At the DFT-PBE level, AlIn6BN2P6 (No. 44) (under uniaxial strain of +1.5% in the [010] direction) shows an a-axis lattice constant of 7.725 Å, a lattice parameter b of 7.926 Å, a c-axis lattice parameter of 10.97 Å, a D_calc of 4.650 g/cm3, an average nearest-neighbor distance ⟨d_NN⟩ of 2.184 Å and a shortest N–neighbor distance in the first coordination shell of 2.204 Å. According to DFT-PBEsol, Co5Ru (No. 12) (under biaxial strain of -1% in the (100) plane) has an a-axis lattice constant of 12.96 Å, a lattice parameter b of 2.468 Å, a c-axis lattice parameter of 4.281 Å, a D_calc of 10.17 g/cm3, an average nearest-neighbor distance ⟨d_NN⟩ of 2.437 Å and a shortest Co–neighbor distance in the first coordination shell of 2.414 Å. According to DFT-PBE, AlInGa2Sb4 (Pm) (+1.6% biaxial strain in the (001) plane) has an a-axis lattice constant of 6.415 Å and a lattice parameter b of 4.541 Å. At the DFT-PBE level, Al3Sc5N8 (No. 6) (Pm-type order, 33% pairs of dissimilar atoms) shows an a-axis lattice constant of 5.360 Å, a lattice parameter b of 3.090 Å, a c-axis lattice parameter of 10.21 Å, a D_calc of 4.163 g/cm3, an average nearest-neighbor distance ⟨d_NN⟩ of 2.138 Å and a β angle of the conventional unit cell of 99.92 °. According to PBE+D3(BJ), As2P5Cl3 (No. 8) has an a-axis lattice constant of 13.29 Å, a lattice parameter b of 3.382 Å, a c-axis lattice parameter of 10.23 Å, a D_calc of 3.093 g/cm3, an average nearest-neighbor distance ⟨d_NN⟩ of 2.381 Å and a β angle of the conventional unit cell of 106.2 °. At the DFT-PBEsol level, bcc Ta (at p = 1.5 GPa) shows an a-axis lattice constant of 3.275 Å, a D_calc of 17.11 g/cm3, an average nearest-neighbor distance ⟨d_NN⟩ of 2.836 Å, a shortest Ta–neighbor distance in the first coordination shell of 2.836 Å, a longest Ta bond length in the first coordination shell of 2.836 Å and a ΔV/V_0 of -0.698 %. Experimentally, Ta (Im-3m) at ambient pressure has a density of 16600 kg/m³ (at STP). Experimentally, Ta (bcc, Im-3m) at ambient pressure has a = 3.3 Å (bulk). According to DFT (LDA), NiCo3Si4 (No. 146) has an a-axis lattice constant of 6.178 Å, a c-axis lattice parameter of 7.603 Å, a D_calc of 6.895 g/cm3, an average nearest-neighbor distance ⟨d_NN⟩ of 2.293 Å, a shortest Ni–neighbor distance in the first coordination shell of 2.313 Å and a longest Ni bond length in the first coordination shell of 2.692 Å. According to DFT-PBE, HfRu2IrO8 (C2/m) (+1.2% uniaxial strain along [100]) has an a-axis lattice constant of 9.386 Å, a lattice parameter b of 6.270 Å, a c-axis lattice parameter of 4.623 Å, a D_calc of 8.556 g/cm3, an average nearest-neighbor distance ⟨d_NN⟩ of 1.990 Å and a shortest Ir–neighbor distance in the first coordination shell of 2.012 Å. At the DFT-PBEsol level, Co3Fe (No. 65) shows an a-axis lattice constant of 4.932 Å, a lattice parameter b of 6.945 Å, a c-axis lattice parameter of 2.473 Å, a D_calc of 9.123 g/cm3, an average nearest-neighbor distance ⟨d_NN⟩ of 2.462 Å and a minimum pair distance r_min around Co sites of 2.462 Å. At the DFT-PBEsol level, kotoite-type Mg3B2O6 (under biaxial strain of +0.75% in the (010) plane) shows an a-axis lattice constant of 4.536 Å, a lattice parameter b of 5.355 Å, a c-axis lattice parameter of 8.489 Å, a D_calc of 3.068 g/cm3, an average nearest-neighbor distance ⟨d_NN⟩ of 1.575 Å and a shortest Mg–neighbor distance in the first coordination shell of 2.055 Å. Measurements on Mg3B2O6 (Pnnm) find a = 4.497, b = 5.398, c = 8.416 Å (diffraction, on the paper's own axes). Measurements on unstrained Mg3B2O6 (kotoite, Pnnm) find a density of 3.1 g/cm³. At the DFT-PBEsol level, MgGeN2 (R3m) (+1.5% biaxial strain in the (0001) plane) shows an a-axis lattice constant of 3.248 Å, a c-axis lattice parameter of 16.10 Å, a D_calc of 4.232 g/cm3, an average nearest-neighbor distance ⟨d_NN⟩ of 1.888 Å, a shortest Mg–neighbor distance in the first coordination shell of 2.008 Å and a longest Mg bond length in the first coordination shell of 2.143 Å. Experimentally, unstrained MgGeN2 (Pna21) has a density of 4.41 g/cm³ (X-ray density, X-ray powder diffraction). At the DFT-PBEsol level, LaSO (No. 64) (under uniaxial strain of -1.5% in the [100] direction) shows an a-axis lattice constant of 12.96 Å, a lattice parameter b of 5.892 Å, a c-axis lattice parameter of 5.888 Å, a D_calc of 5.523 g/cm3, an average nearest-neighbor distance ⟨d_NN⟩ of 2.279 Å and a shortest La–neighbor distance in the first coordination shell of 2.365 Å. As measured, LaSO (Cmce) has a = 13.215, b = 5.943, c = 5.938 Å (diffraction, on the paper's own axes). According to DFT-PBE, Sr2AlSbO6 (Fm-3m) has an a-axis lattice constant of 7.859 Å, a D_calc of 5.746 g/cm3, an average nearest-neighbor distance ⟨d_NN⟩ of 2.109 Å, a shortest O–neighbor distance in the first coordination shell of 1.933 Å and a longest O bond length in the first coordination shell of 1.996 Å. According to DFT-PBEsol, Zr2PbSrO6 (No. 121) (under biaxial strain of +3% in the (001) plane) has an a-axis lattice constant of 5.926 Å, a c-axis lattice parameter of 8.212 Å, a D_calc of 6.603 g/cm3, an average nearest-neighbor distance ⟨d_NN⟩ of 2.206 Å, a shortest Sr–neighbor distance in the first coordination shell of 2.637 Å and a longest Sr bond length in the first coordination shell of 2.963 Å. At the DFT-PBEsol level, a sheet of NiI2 (remark: not the ground state) shows an a-axis lattice constant of 3.881 Å, an average nearest-neighbor distance ⟨d_NN⟩ of 2.689 Å and a thickness excluding van der Waals radii of 2.975 Å. According to DFT-PBE, Al4CuIrRu2 (No. 47) (under biaxial strain of +0.75% in the (100) plane) has an a-axis lattice constant of 3.027 Å, a lattice parameter b of 4.242 Å, a c-axis lattice parameter of 8.505 Å, a D_calc of 8.603 g/cm3, an average nearest-neighbor distance ⟨d_NN⟩ of 2.582 Å and a shortest Cu–neighbor distance in the first coordination shell of 2.606 Å. According to DFT-PBEsol, Au6GaAlF12 (R-3m) (at 5 GPa) has an a-axis lattice constant of 6.316 Å, a c-axis lattice parameter of 22.98 Å, a D_calc of 9.453 g/cm3, an average nearest-neighbor distance ⟨d_NN⟩ of 2.011 Å, a shortest Ga–neighbor distance in the first coordination shell of 1.882 Å and a longest Ga bond length in the first coordination shell of 1.882 Å. According to rVV10, Ge2C3 (No. 160) (at p = 4 GPa) has an a-axis lattice constant of 2.894 Å, a c-axis lattice parameter of 46.17 Å, a D_calc of 5.394 g/cm3, an average nearest-neighbor distance ⟨d_NN⟩ of 1.795 Å, a shortest Ge–neighbor distance in the first coordination shell of 1.863 Å and a longest Ge bond length in the first coordination shell of 2.533 Å. At the DFT-PBE level, AlBP2 (No. 6) (under uniaxial strain of +1% in the [001] direction) shows an a-axis lattice constant of 6.195 Å, a lattice parameter b of 3.523 Å, a c-axis lattice parameter of 8.936 Å, a D_calc of 2.548 g/cm3, an average nearest-neighbor distance ⟨d_NN⟩ of 2.092 Å and a shortest B–neighbor distance in the first coordination shell of 1.974 Å. According to DFT-PBEsol, anatase-type ZrO2 (under biaxial strain of -2% in the (110) plane) has an a-axis lattice constant of 4.013 Å, a c-axis lattice parameter of 10.45 Å, a D_calc of 4.869 g/cm3, an average nearest-neighbor distance ⟨d_NN⟩ of 2.064 Å, a shortest O–neighbor distance in the first coordination shell of 2.064 Å and a longest O bond length in the first coordination shell of 2.127 Å. In experiments on unstrained ZrO2 (monoclinic, P21/c), the density is 5.65 g/cm³. At the DFT-PBE level, In3CoSr2 (No. 194) shows an a-axis lattice constant of 6.241 Å and a c-axis lattice parameter of 9.308 Å. At the DFT-PBE level, Hg10FeBa3 (No. 25) shows an a-axis lattice constant of 7.529 Å, a lattice parameter b of 17.37 Å and a c-axis lattice parameter of 6.292 Å. According to DFT (r2SCAN), Lu2YLaO6 (No. 6) (under uniaxial strain of -1% in the [100] direction) has an a-axis lattice constant of 5.804 Å, a lattice parameter b of 3.648 Å, a c-axis lattice parameter of 6.545 Å, a D_calc of 8.074 g/cm3, an average nearest-neighbor distance ⟨d_NN⟩ of 2.241 Å and a shortest Lu–neighbor distance in the first coordination shell of 2.118 Å. At the DFT-PBEsol level, GaAlB2N4 (Cm) (Cm order with 46% unlike pairs) shows an a-axis lattice constant of 10.68 Å, a lattice parameter b of 2.862 Å, a c-axis lattice parameter of 4.945 Å, a D_calc of 4.321 g/cm3 and an average nearest-neighbor distance ⟨d_NN⟩ of 1.645 Å. At the DFT-PBEsol level, Pb2STe (No. 166) (under biaxial strain of +1% in the (11-20) plane) shows an a-axis lattice constant of 4.384 Å, a c-axis lattice parameter of 21.53 Å, a D_calc of 8.051 g/cm3, an average nearest-neighbor distance ⟨d_NN⟩ of 3.033 Å, a shortest Te–neighbor distance in the first coordination shell of 3.199 Å and a longest Te bond length in the first coordination shell of 3.215 Å. At the DFT-PBEsol level, ZnCuTi2Si4 (No. 115) (under biaxial strain of +1.2% in the (110) plane) shows an a-axis lattice constant of 3.579 Å, a c-axis lattice parameter of 8.647 Å, a D_calc of 5.053 g/cm3, an average nearest-neighbor distance ⟨d_NN⟩ of 2.521 Å, a shortest Cu–neighbor distance in the first coordination shell of 2.496 Å and a longest Cu bond length in the first coordination shell of 2.551 Å. At the DFT-PBE level, Ga3PAsSb (No. 44) shows an a-axis lattice constant of 4.117 Å, a lattice parameter b of 4.118 Å, a c-axis lattice parameter of 17.49 Å, a D_calc of 4.892 g/cm3 and an average nearest-neighbor distance ⟨d_NN⟩ of 2.494 Å. At the DFT-PBE level, TaBiBa2O6 (No. 123) (at p = 3 GPa) shows an a-axis lattice constant of 4.296 Å, a c-axis lattice parameter of 8.636 Å, a D_calc of 7.923 g/cm3, an average nearest-neighbor distance ⟨d_NN⟩ of 2.259 Å, a shortest Ba–neighbor distance in the first coordination shell of 3.030 Å and a longest Ba bond length in the first coordination shell of 3.061 Å. According to PBE+D3(BJ), B2NP (No. 187) (at p = 6 GPa) has an a-axis lattice constant of 2.886 Å, a c-axis lattice parameter of 5.928 Å, a D_calc of 2.586 g/cm3, an average nearest-neighbor distance ⟨d_NN⟩ of 1.666 Å, a shortest B–neighbor distance in the first coordination shell of 1.666 Å and a longest B bond length in the first coordination shell of 1.666 Å. At the DFT-PBE level, Sr2CaHf2O7 (I4mm) (at 3 GPa) shows an a-axis lattice constant of 4.094 Å, a c-axis lattice parameter of 20.53 Å, a D_calc of 6.604 g/cm3, an average nearest-neighbor distance ⟨d_NN⟩ of 2.158 Å, a shortest Sr–neighbor distance in the first coordination shell of 2.310 Å and a longest Sr bond length in the first coordination shell of 2.902 Å. According to DFT-PBE, RbOH (No. 63) has an a-axis lattice constant of 4.219 Å, a c-axis lattice parameter of 4.218 Å, a D_calc of 3.070 g/cm3, an average nearest-neighbor distance ⟨d_NN⟩ of 1.574 Å and a shortest Rb–neighbor distance in the first coordination shell of 2.773 Å. In the lab, RbOH (Cmcm) shows a density of 3.203 g/cm³ (B33). At the DFT-PBEsol level, LaB2O4Cl (No. 2) (at p = 4 GPa) shows an a-axis lattice constant of 4.190 Å, a lattice parameter b of 6.518 Å, a c-axis lattice parameter of 7.848 Å, a D_calc of 4.274 g/cm3, an average nearest-neighbor distance ⟨d_NN⟩ of 1.649 Å and a shortest La–neighbor distance in the first coordination shell of 2.375 Å. In experiments on LaB2O4Cl (P-1), a = 4.235, b = 6.622, c = 8.193 Å (diffraction, on the paper's own axes).